Simulation summary

compound  space group  method  remark  result  measured
Ta₂ZrCo₃Te₄  P3m1  r2SCAN+rVV10  -  V/N 23.2 Å³ per atom  -
FeMnAcBaO₆  F4̄3m  DFT-r2SCAN  -  V/N 12.2 Å³ per atom  -
BaSrS2  R-3m  r2SCAN+rVV10  -  V/N 29.9 Å³ per atom  -
SnCrCuSe₄  Imma  r2SCAN+rVV10  -  mass density 5.99 g/cm3; energy relative to competing phases -21 meV atom⁻¹; cohesive energy of the solid 3.74 eV per atom  SnCrCuSe4 (cubic, Fd-3m): density 6.01 g/cm³ (X-ray density from lattice parameter)
Zr₂N₂S  P3̄m1  diffusion Monte Carlo on cohesion (with LDA's fixed nodes)  -  DMC cohesive energy 6.87 eV per atom  -
PtIrMn  I4mm  DFT-r2SCAN  -  V/N 14.2 Å³ per atom  -
InCd₃RbO₅  P2/m  DFT-r2SCAN  -  net magnetization 0.00 μ_B/atom  -
Sn₂PdFeNb₂  I4̄2d  DFT-PBE  -  ΔHf -0.26 eV per atom  -
IrTeBr  P3m1  r2SCAN+D4  -  ΔHf -0.31 eV per atom  -
NiKBr₃  Pnma  r2SCAN+rVV10  -  V/N 25.5 Å³ per atom  -
CrMnF₆  P2₁/c  r2SCAN+U  the magnetic order is undecided  net magnetization 0.50 μ_B/atom  -
V₂TiCr₃O₁₂  Cm  r2SCAN+U  -  V/N 9.9 Å³ per atom  -
anti-Ruddlesden–Popper Ba₄As₂O  -  r2SCANh  -  V/N 32.9 Å³ per atom  -
Au₄P₂S₆  P1  DFT-HSE06  -  computed minimum direct band gap 2.31 eV  -
Cd(OH)Cl  P63mc  DFT-HSE06  -  computed minimum direct band gap 4.05 eV  -
AlFeMn₂  P4mm  DFT-r2SCAN  -  net magnetization 0.00 μ_B/atom  -
Ag2BaTe2  Pnma  DFT-PBE  -  V/N 30.7 Å³ per atom  -
cubic double perovskite TaCrSr₂O₆  -  r2SCAN+U  -  ΔHf -3.21 eV per atom  -
rock-salt HfC  Fm-3m  DFT-r2SCAN  -  bulk modulus K 246 GPa  bulk modulus 242 GPa (room-temperature experiment of Brown et al. 1966)
potassium calcium triiodide (KCaI₃)  Cmcm  r2SCAN+rVV10  -  V/N 39.3 Å³ per atom  -
CuAgLu₂Se₄  P2/m  DFT-HSE06  -  computed minimum direct band gap 2.29 eV  -
ZrCaGeO₅  P1̄  DFT-r2SCAN  -  net magnetization 0.00 μ_B/atom  -
Cd₂As₃I  C2/c  r2SCAN+rVV10  -  ΔHf -0.29 eV per atom  -
caesium silver antimony iodide (Cs₂AgSbI₆)  P3̄m1  DFT-HSE06  -  computed minimum direct band gap 2.63 eV  -